DFT results

formula	space group	case	observed	theory	remark	result
rutile SnO2	P4_2/mnm, No. 136	-	highest zone-centre phonon = 781 cm⁻¹ (Raman)	r²SCAN	without LO-TO splitting	top zone-centre optical mode 764 cm-1
MgPd2Zn3	P6/mmm, No. 191	-	-	HISS	-	computed energy band gap 0.00 eV
Mg3Pt2Au	P4/mmm, No. 123	under biaxial strain of +1.5% in the (110) plane	-	PET-OMAD-S (machine-learned potential)	-	min. optical phonon freq. at Γ (imag. as negative) 54.34 cm-1
Al4Se3S3	Cm	-	-	PET-MAD-S 1.6+D3(BJ) (machine-learned potential)	-	K0 41 GPa
chalcopyrite ZnSiP2	-	-3% uniaxial deformation along [110], cell otherwise fixed	-	AM05	-	energy relative to the unstrained structure 9.794 meV atom⁻¹; σ (uniaxial, tension positive) -5.561 GPa
K2Ca2IBr5	P1, No. 1	-	-	HSE06	-	crystal density 2.955 g/cm^3; mean nearest-neighbour distance 2.995 angstrom; a-axis lattice constant 7.640 angstrom; unit cell dimension b 7.786 angstrom; lattice constant c 8.561 angstrom; avg. distance from Br to its 4 NNs 3.144 angstrom
Sr6Bi3IBr2	C2/m, No. 12	-	-	ωB97X	-	computed energy band gap 4.78 eV
SrLa2Te2F4	I4/mmm, No. 139	-	-	PBEsol	doubtful	average high-frequency dielectric constant 6.749; n∞ (orientational average) 2.598
Mg3Zn2O5	C2/m	-0.75% biaxial strain in the (010) plane	-	PBEsol	-	energy relative to the unstrained structure 1.188 meV atom⁻¹; average in-plane stress (tensile positive) -2.700 GPa
Bi3SbSe2Te4	R3m	-0.75% uniaxial strain along [1-100]	-	r²SCAN+D3(BJ)	-	energy relative to the unstrained structure 0.322 meV atom⁻¹; σ (uniaxial, tension positive) -0.423 GPa
chalcopyrite LiInTe2	I-42d	+0.8% biaxial strain in the (110) plane	-	PBEsol+D3(BJ)	-	mean atomic volume 31.0 Å³ per atom
NbW3Se7Te	P3m1, No. 156	-	-	r²SCAN+SOC	-	computed energy band gap 0.00 eV
WPd2In	P4/mmm	-	-	r²SCAN	-	formation energy from the elements -0.10 eV/atom
InGeSb	Cm, No. 8	-	-	HSE06	-	density of states within about 0.2 eV of the Fermi energy 0.460 states/eV per atom; mean Fermi velocity ⟨vF⟩ 11.02 10⁵ m/s
TaNb3P4	Cm	-	-	PET-OMAD-S (machine-learned potential)	-	GH 96.63 GPa; polycrystalline Young's modulus (Hill) 246.4 GPa; Poisson's ratio (Hill) 0.275; aggregate compressional wave velocity VP 6.323 km s⁻¹; speed of sound (shear waves, polycrystal) 3.521 km s⁻¹; θD^el 467.8 K
BaSrHf3S8	Cm, No. 8	-	-	PBEsol	without LO-TO splitting	top zone-centre optical mode 352 cm-1
Hf2V4CN5	P3m1, No. 156	-	-	MS1	doubtful: it includes the strain energy of another functional's geometry	formation energy from the elements -1.07 eV/atom
Mo4Ir3Rh	I4/mmm, No. 139	-	-	BLYP	doubtful: it includes the strain energy of another functional's geometry	formation energy from the elements -0.23 eV/atom
HfTiMoPd	P4mm, No. 99	-	-	HSE06	-	min. optical phonon freq. at Γ (imag. as negative) 75.01 cm-1
CdI2-type HfTe2	-	1.5 GPa	-	rMS-RPBEl	-	density of states within about 0.2 eV of the Fermi energy 0.277 states/eV per atom; mean Fermi velocity ⟨vF⟩ 4.669 10⁵ m/s
Mg3HgTe4	P-43m, No. 215	uniaxially strained by -1.5% along [001]	-	r²SCAN	-	energy relative to the unstrained structure 0.529 meV atom⁻¹; σ (uniaxial, tension positive) -0.323 GPa
Al6ZrSn	Amm2, No. 38	-	-	PET-OMat-S (machine-learned potential)	-	GH 30.05 GPa; polycrystalline Young's modulus (Hill) 79.47 GPa; Poisson's ratio (Hill) 0.322; aggregate compressional wave velocity VP 5.244 km s⁻¹; speed of sound (shear waves, polycrystal) 2.685 km s⁻¹; θD^el 338.5 K
Mg3CdO4	Pmm2, No. 25	-	-	PBEsol	-	mean atomic volume 12.3 Å³ per atom
BaLu2Se4	Fd-3m, No. 227	-	-	RS-DDH	-	computed smallest valence-to-conduction band gap at the same k-point 3.674 eV
L21 Co2FeAl	-	under biaxial strain of -2% in the (001) plane	-	HISS	-	min. optical phonon freq. at Γ (imag. as negative) 228.1 cm-1
SrCa4CdTe6	C2/m, No. 12	-	-	rev-vdW-DF2	without LO-TO splitting	top zone-centre optical mode 208 cm-1
BaCuP	P6_3/mmc, No. 194	-	-	r²SCAN	-	formation energy from the elements -0.89 eV/atom
V2Al	Cmcm	-	-	LDA	-	density of states within about 0.2 eV of the Fermi energy 0.918 states/eV per atom
HgZn4Te5	R3m, No. 160	+3% uniaxial deformation along [1-100], cell otherwise fixed	-	HSE06	without LO-TO splitting	top zone-centre optical mode 190 cm-1
Na2HfBr2I4	C2/m, No. 12	-	-	HSE06	-	computed energy band gap 3.23 eV
Lu2S	P4/nmm, No. 129	-	-	r²SCAN	-	crystal density 9.177 g/cm^3; mean nearest-neighbour distance 2.668 angstrom; a-axis lattice constant 3.811 angstrom; lattice constant c 9.518 angstrom; average distance from the Lu site to the atoms in its nearest-neighbour shell 2.698 angstrom
BaLaPt2Zn2	P-3m1, No. 164	-	-	BLYP	without LO-TO splitting	top zone-centre optical mode 171 cm-1